Within r2SCAN+rVV10, C<sub>7</sub>H<sub>6</sub>S<sub>4</sub> (P2<sub>1</sub>/c, No. 14) is found to have a volume of 12 Å³ per atom.
Ca<sub>2</sub>Au<sub>7</sub>Al<sub>12</sub> intermetallic (P-3, No. 147) was studied in r2SCAN meta-GGA, where its volume equals 18 Å³ per atom.
Within r2SCAN meta-GGA, Ca<sub>2</sub>MgAl<sub>2</sub> intermetallic (Immm, No. 71) is found to have a volume of 27 Å³ per atom.
Within r2SCAN+rVV10, (C6H8N4)Cl2 (C2/m) is found to have a volume of 11 Å³ per atom. In experiments on it, the volume is 11.60 Å³/atom (293 K, diffraction).
Within r2SCAN meta-GGA, Zr<sub>5</sub>BBi<sub>3</sub> (P6<sub>3</sub>/mcm, No. 193) is found to have a volume of 21 Å³ per atom.
the thallium plutonium tungsten oxide TlPuWO<sub>6</sub> (Imma, No. 74) was studied in r2SCAN+U, where its volume equals 17 Å³ per atom.
ScMgRhSn intermetallic (F-43m, No. 216) was studied in r2SCAN meta-GGA, where its volume equals 18 Å³ per atom.
Within r2SCAN meta-GGA, the sodium calcium bismuth oxide Na<sub>3</sub>Ca<sub>2</sub>BiO<sub>6</sub> (Fddd, No. 70) is found to have a volume of 13 Å³ per atom. Experimentally, it has a volume of 13.41 Å³/atom (294 K, diffraction).
Within r2SCAN meta-GGA, Ca<sub>2</sub>Zn<sub>2</sub>Ga intermetallic (C2/c, No. 15) is found to have a volume of 22 Å³ per atom.
CaAuGa<sub>5</sub> intermetallic (P4/mmm, No. 123) was studied in r2SCAN meta-GGA, where its volume equals 19 Å³ per atom.
the iron platinum oxide Fe<sub>2</sub>PtO (C2, No. 5) was studied in r2SCAN meta-GGA, where its volume equals 14 Å³ per atom.
Within r2SCAN+rVV10, C<sub>12</sub>H<sub>8</sub>N<sub>4</sub>S<sub>4</sub>Zn (C2/c, No. 15) is found to have a volume of 14 Å³ per atom.
Within r2SCAN+rVV10, the zinc indium selenide ZnIn<sub>2</sub>Se<sub>4</sub> (P-42m, No. 111) is found to have a volume of 27 Å³ per atom. Measurements on ZnIn2Se4 (I-4) find a volume of 26.60 Å³/atom (diffraction).
Within r2SCAN meta-GGA, La<sub>2</sub>RhZn<sub>2</sub> intermetallic (C2/m, No. 12) is found to have a volume of 24 Å³ per atom.
Within r2SCAN meta-GGA, NiPdCuAu intermetallic (I-4m2, No. 119) is found to have a volume of 14 Å³ per atom.
Within r2SCAN meta-GGA, Co2Ni (C2/m) is found to have a volume of 11 Å³ per atom.
the sodium chromium vanadium fluoride NaCrVF<sub>6</sub> (P-31c, No. 163) was studied in r2SCAN+U, where its volume equals 13 Å³ per atom.
Hf<sub>5</sub>CoRu<sub>4</sub> intermetallic (P4/mmm, No. 123) was studied in r2SCAN meta-GGA, where its volume equals 17 Å³ per atom.
the tin molybdenum sulfide Sn<sub>2</sub>Mo<sub>15</sub>S<sub>19</sub> (P6<sub>3</sub>/m, No. 176) was studied in r2SCAN meta-GGA, where its volume equals 20 Å³ per atom.
C<sub>8</sub>H<sub>24</sub>Cl<sub>2</sub>N<sub>4</sub> (P2<sub>1</sub>/c, No. 14) was studied in r2SCAN+rVV10, where its volume equals 9 Å³ per atom. In experiments on C8H24Cl2N4 (P21/c), the volume is 8.97 Å³/atom (100 K, diffraction).
Within r2SCAN+U, the yttrium nickel fluoride YNiF<sub>6</sub> (P-1, No. 2) is found to have a volume of 14 Å³ per atom.
Within r2SCAN+rVV10, the rubidium thallium silver chloride RbTlAg<sub>2</sub>Cl<sub>4</sub> (I222, No. 23) is found to have a volume of 27 Å³ per atom.
NaCsSeO<sub>4</sub> (P6<sub>3</sub>, No. 173) was studied in r2SCAN meta-GGA, where its volume equals 20 Å³ per atom.
the potassium ruthenium osmium oxide K<sub>2</sub>RuOs<sub>3</sub>O<sub>12</sub> (C2, No. 5) was studied in r2SCAN meta-GGA, where its volume equals 14 Å³ per atom.
La3MgCu2 (P4/mmm) was studied in r2SCAN meta-GGA, where its volume equals 27 Å³ per atom.
Within r2SCAN+rVV10, KScI4 (C2/c) is found to have a volume of 49 Å³ per atom.
Within r2SCAN meta-GGA, TiPd2Au2 (C2/m) is found to have a volume of 16 Å³ per atom.
the cesium lead cadmium sulfide Cs<sub>2</sub>PbCd<sub>2</sub>S<sub>4</sub> (C2/m, No. 12) was studied in r2SCAN+rVV10, where its volume equals 30 Å³ per atom.
Within r2SCAN meta-GGA, Pt<sub>6</sub>Sr<sub>2</sub>BAs (I4mm, No. 107) is found to have a volume of 18 Å³ per atom.
RbBiIn2I6 (R3) was studied in r2SCAN+rVV10, where its volume equals 46 Å³ per atom.
Within r2SCAN meta-GGA, the yttrium iridium germanide Y<sub>3</sub>Ir<sub>2</sub>Ge<sub>3</sub> (Cmcm, No. 63) is found to have a volume of 20 Å³ per atom.
C14H14CdN4O4 (Iba2) was studied in r2SCAN+rVV10, where its volume equals 10 Å³ per atom.